r²SCAN+rVV10 run on NaAgAl2O4 in No. 164, (01-12)-oriented surface finished: surface energy γ = 1.14 J m⁻²
r2SCAN run on Zr10Pb3B14Bi in No. 156 finished: total magnetic moment per atom = 0.00 μB/atom
r2SCAN run on NaTi3Ru2IrAlBi in No. 119, He(i) finished: E_bind (single He interstitial) = -0.09 eV, change in cell volume induced by one extra helium atom = 11.0 Å^3, He-induced change in net cell magnetic moment (one atom added) = 0.10 μ_B
r²SCAN+rVV10 run on Cd4ZnBe3S8 in No. 7 finished: V/N = 19.6 Å³/atom
r2SCAN run on ordered Cu2Te2.5Se0.5 in No. 59 finished: total magnetic moment per atom = 0.00 μB/atom
r2SCAN run on tungstic oxide in No. 227 finished: E_form = -2.26 eV/atom [experiment: WO3 (P21/c): formation enthalpy -842.9 kJ/mol]
r²SCAN+rVV10 run on Co2InSe2 in No. 139 finished: mass per unit volume = 6.54 g/cc, E_compound − E_competing phases = 217 meV per atom, crystal binding energy relative to isolated atoms = 3.79 eV/atom, electronic density of states at the Fermi level N(EF) = 0.49 per eV per atom
derived from HSE06, and from the study of doping limits (r²SCAN, against HSE06's band edges) run on AgHgVO4 in No. 62 finished: separation of the n-type and p-type Fermi-level pinning energies = 0.55 eV
r2SCAN run on scheelite lutetium orthophosphate finished: total magnetic moment per atom = 0.00 μB/atom
r2SCAN run on magnesia in No. 187 finished: mass per unit volume = 3.57 g/cc, E_compound − E_competing phases = 85 meV per atom, crystal binding energy relative to isolated atoms = 5.16 eV/atom [experiment: MgO (cubic, Fm-3m): cohesive energy 5.17 eV per atom (atomization enthalpy at 298 K, thermochemical cycle); MgO (periclase, Fm-3m): density 3.6 g/cm³ (specific gravity)]
r²SCAN+U+rVV10 run on Mn2FeNbO6 in No. 146 finished: elastic shear modulus = 69 GPa, modulus of elasticity = 183 GPa
r2SCAN run on La2ThScNi4 in No. 6 finished: V/N = 20.6 Å³/atom
r2SCAN run on lithium nitridoborate in No. 136 finished: E_form = -0.96 eV/atom [experiment: formation enthalpy -534.5 kJ/mol (high-temperature oxide melt drop solution calorimetry)]
r2SCAN run on RbTlSn2O3 in No. 198 finished: total magnetic moment per atom = 0.00 μB/atom
r²SCAN+rVV10 run on Mg3In6Te8 in No. 164 finished: total magnetic moment per atom = 0.00 μB/atom
r2SCAN run on scandium trifluoride in No. 62 finished: Wulff-averaged surface energy = 0.52 J m⁻², fractional area of the dominant set of symmetry-equivalent faces on the Wulff polyhedron = 46 %, particle flatness (Wulff model) = 2.15, elongation of the crystal's equilibrium form = 1.12, sphericity of the equilibrium crystal shape = 0.82, ΔEf (5 nm particle) = -4.173 eV/atom
r2SCAN run on AuHf30SbC15TeBr28 in No. 8 finished: mass per unit volume = 6.86 g/cc, E_compound − E_competing phases = 42 meV per atom, crystal binding energy relative to isolated atoms = 5.89 eV/atom, electronic density of states at the Fermi level N(EF) = 0.12 per eV per atom
r2SCAN run on sulvanite-type copper tantalum selenide finished: V/N = 22.7 Å³/atom
r²SCAN+rVV10 run on NaCl-type tin monotelluride finished: elastic shear modulus = 32 GPa, modulus of elasticity = 78 GPa [experiment: shear modulus 20.8 GPa (isotropic average of measured elastic constants), Young's modulus 51.2 GPa (ultrasonic pulse echo)]
HSE06 run on Ca14Ac7P6NI28 in No. 1 finished: calculated band gap = 2.43 eV
r2SCAN run on V2Mn in No. 164 finished: E_form = -0.08 eV/atom
r²SCAN+rVV10 run on Mg3VS4 in No. 166, neutral Va(V) finished: change in total supercell magnetisation on introducing a vacancy = 2.06 μ_B
r2SCAN run on Ni3Ga4Sb in No. 160 finished: elastic shear modulus = 59.5 GPa, modulus of elasticity = 153 GPa
r2SCAN run on TlMg4In7S16 in P2/m finished: E_form = -0.98 eV/atom
r2SCAN run on Lu2Pd in No. 139 finished: calculated band gap = 0.00 eV
G0W0 with spin-orbit coupling run on Na2Ba3HgPo2Te2 in No. 166 finished: calculated band gap = 1.87 eV
RPBE run on Ni2CuAl in No. 51, (012)-oriented surface (remark: on (012), C next to Ni, O to Al and Ni) finished: RPBE energy barrier for dissociative chemisorption of CO(g) = 0.83 eV, ΔE‡(CO* dissociation, RPBE) = 2.67 eV, CO dissociation TS energy (RPBE) = 0.83 eV
r2SCAN run on ScNi in No. 221, (110)-oriented surface, non-spin-polarized finished: surface energy γ = 1.45 J m⁻²
r²SCAN+rVV10 run on NaSn2(PO4)3 in No. 148 finished: E_form = -2.31 eV/atom
r²SCAN+rVV10 run on La2SbTe in No. 166 finished: V/N = 34.3 Å³/atom
r2SCAN run on Ti3Re2AuHg in No. 65 finished: V/N = 16.3 Å³/atom
r2SCAN run on Ta3Ga2C2 in No. 166, (0001)-oriented surface finished: work function φ = 4.40 eV